Eu3Pt7B2 (R-3m): theory against experiment

### Lattice constant a
| source | value | notes |
|---|---|---|
| PBE+U | 5.611 Å | calculated |
| lab | 5.548 Å | 293 K, diffraction |

### Volume
| source | value | notes |
|---|---|---|
| DFT (r2SCAN) | 17.02 Å³/atom | calculated |
| PBE+U | 17.56 Å³/atom | calculated |
| DFT-PBE | 17.3 Å³/atom | calculated |
| lab | 16.95 Å³/atom | 293 K, diffraction |

### Lattice constant c
| source | value | notes |
|---|---|---|
| PBE+U | 23.19 Å | calculated |
| lab | 22.896 Å | 293 K, diffraction |